{"compound": "monoclinic Sn2GeSi5", "space_group": "Cm", "method": "HSEsol", "remark": "doubtful: the gap is so narrow that the bands may be crossed or inverted", "calculated band gap [eV]": 0.14}
{"compound": "spinel Ge2SiN4", "method": "PBEsol", "ρ [g/cm³]": 5.761, "⟨dNN⟩ [Å]": 1.857, "cell parameter a [Å]": 8.087, "minimum pair distance r_min around Si sites [Å]": 1.803}
{"compound": "orthorhombic MnCo", "space_group": "Amm2", "method": "LDA", "cell volume per atom [Å^3/atom]": 9.7}
{"compound": "tetragonal MnFeSe2", "space_group": "P-4m2", "method": "rev-vdW-DF2", "cell parameter a [Å]": 3.543, "unit cell dimension c [Å]": 5.767, "ρ [g/cm³]": 6.162, "⟨dNN⟩ [Å]": 2.373}
{"compound": "V5B2Si T2 phase", "system": "+1.2% axial strain in the [100] direction", "method": "r2SCAN", "cell volume per atom [Å^3/atom]": 11.2, "experiment": "unstrained V5B2Si (I4/mcm): volume = 11.38 Å³/atom (diffraction)"}
{"compound": "tetragonal Au8O3S", "space_group": "P-42m", "system": "(001)-plane biaxial strain: +0.8%", "method": "HSE06@PBE", "calculated minimum direct energy gap [eV]": 1.486}
{"compound": "rhombohedral Cr3FeSi4", "space_group": "R3", "method": "MACE-MPA-0 (machine-learned potential)", "remark": "without LO-TO splitting", "highest Γ-point phonon frequency [cm-1]": 429}
{"compound": "MgZnO2", "space_group": "P-6m2", "system": "-0.75% biaxial strain in the (10-10) plane", "method": "HSE06", "calculated band gap [eV]": 2.94, "experiment": "MgZnO2 (alloy, P63mc): band gap = 4.5 eV (film)"}
{"compound": "orthorhombic Ag3Cu3In2", "space_group": "Pmm2", "system": "+1% axial strain in the [100] direction", "method": "PBEsol", "maximum distance from Ag to its first-shell neighbors [Å]": 3.177, "average strain perpendicular to the loading direction [%]": -0.715}
{"compound": "rhombohedral Fe2PBr", "space_group": "R-3m", "system": "at 6 gigapascals", "method": "PBEsol", "magnetic moment per atom [μB/atom]": 0.48}
{"compound": "cubic LiCaBi", "space_group": "F-43m", "method": "GW (G0W0@PBE)", "calculated band gap [eV]": 2.22}
{"compound": "orthorhombic CdZnSb4", "space_group": "F222", "method": "PET-OMat-S (machine-learned potential)", "lowest zone-center optical phonon frequency (negative if imaginary) [cm-1]": 30.62}
{"compound": "WMoSe4", "space_group": "Pmmn", "system": "+1% uniaxial strain along [010], other dimensions held", "method": "GFN1-xTB (tight binding)", "ΔE vs. the undeformed cell [meV per atom]": 0.428, "tension-positive uniaxial stress [GPa]": 0.698}
{"compound": "tetragonal HfNb4N5", "space_group": "I4/mmm", "system": "-0.75% axial strain in the [001] direction", "method": "PBE", "cell parameter a [Å]": 3.126, "unit cell dimension c [Å]": 22.44, "ρ [g/cm³]": 9.389, "⟨dNN⟩ [Å]": 2.198, "shortest Nb–neighbor distance in the first coordination shell [Å]": 2.194, "maximum distance from Nb to its first-shell neighbors [Å]": 2.390}
{"compound": "NiCuAl", "space_group": "Cm", "system": "+2.4% uniaxial strain along [001]", "method": "PBE", "DOS within ~0.2 eV of EF [states/eV per atom]": 0.506, "ΔE vs. the undeformed cell [meV per atom]": 1.714, "tension-positive uniaxial stress [GPa]": 1.693}
{"compound": "rhombohedral Ba3SmCrTe6", "space_group": "R-3c", "method": "PBE", "cell volume per atom [Å^3/atom]": 35.7}
{"compound": "monoclinic La2Ru3Fe3Si4", "space_group": "P2/m", "system": "-1.5% strain along [010], no Poisson relaxation", "method": "PBE", "DOS within ~0.4 eV of EF [states/eV per atom]": 0.830, "spin polarisation of the electronic states near the Fermi level [%]": -43.63, "maximum spin magnetic moment on a single atom [Bohr magnetons]": 1.503, "tension-positive uniaxial stress [GPa]": -3.667}
{"compound": "Ge2Si2C", "space_group": "R3m", "method": "PBEsol", "DOS within ~0.2 eV of EF [states/eV per atom]": 0.151}
{"compound": "Na3Cu3NAs", "space_group": "Pmmm", "method": "PBE", "cell volume per atom [Å^3/atom]": 27.0}
{"compound": "orthorhombic ZnB4Ge", "space_group": "Pmmm", "method": "TPSS", "remark": "doubtful: it includes the strain energy of another functional's geometry", "ΔEf [eV per atom]": 0.40}
{"compound": "monoclinic MnFePd", "space_group": "Cm", "method": "vdW-DF", "DOS within ~0.4 eV of EF [states/eV per atom]": 1.212, "maximum spin magnetic moment on a single atom [Bohr magnetons]": 2.875}
{"compound": "orthorhombic BaSrHfTiO6", "space_group": "Pmm2", "system": "(001)-plane biaxial strain: -3%", "method": "LDA", "maximum distance from Hf to its first-shell neighbors [Å]": 2.158, "strain perpendicular to the (001) plane [%]": 2.980}
{"compound": "tetragonal Sn2GeSiO8", "space_group": "I-4", "method": "rigid-ion Morse (force field)", "cell volume per atom [Å^3/atom]": 10.5}
{"compound": "tetragonal LaMn2Si2", "space_group": "I4/mmm", "method": "RPBE", "cell volume per atom [Å^3/atom]": 17.6, "experiment": "volume = 18.03 Å³/atom (diffraction)"}
{"compound": "tetragonal HfZrNbN3", "space_group": "I4mm", "system": "(001)-plane biaxial strain: +1%", "method": "PBEsol", "cell volume per atom [Å^3/atom]": 11.4}
{"compound": "tetragonal HfSn3O8", "space_group": "P-42m", "method": "optB88-vdW", "electron effective mass m* [m0]": 0.24}
{"compound": "orthorhombic SrCaFe4O8", "space_group": "Imm2", "method": "PBE+U", "maximum spin magnetic moment on a single atom [Bohr magnetons]": 4.120}
{"compound": "hexagonal TaMoSe4", "space_group": "P-6m2", "method": "r2SCAN+rVV10", "remark": "doubtful: it includes the strain energy of another functional's geometry", "ΔEf [eV per atom]": -0.82}
{"compound": "cubic K2TaBiO6", "space_group": "Fm-3m", "system": "lattice parameters set to K2TaNbO6 values", "method": "PBEsol", "remark": "without LO-TO splitting", "highest Γ-point phonon frequency [cm-1]": 919}
{"compound": "γ-Si3N4", "system": "at 3 gigapascals", "method": "HSE06@PBE", "calculated band gap [eV]": 4.79, "experiment": "Si3N4 (c (cubic), Fd-3m) at ambient pressure: band gap = 4.8 eV"}
{"compound": "t-Te", "method": "LDA", "cell volume per atom [Å^3/atom]": 31.4, "experiment": "volume = 33.99 Å³/atom (diffraction)"}
{"compound": "ScAuGe", "space_group": "F-43m", "method": "r2SCAN", "cell volume per atom [Å^3/atom]": 20.2, "experiment": "ScAuGe (P63mc): volume = 18.34 Å³/atom (diffraction)"}